First-principles data

We ran r²SCAN on magnesite (MgCO3) (space group R-3c) (at 15 GPa) and found that its volume is 8 Å^3/atom. Experimentally, MgCO3 (R-3c) at ambient pressure has a volume of 9.30 Å³/atom (diffraction).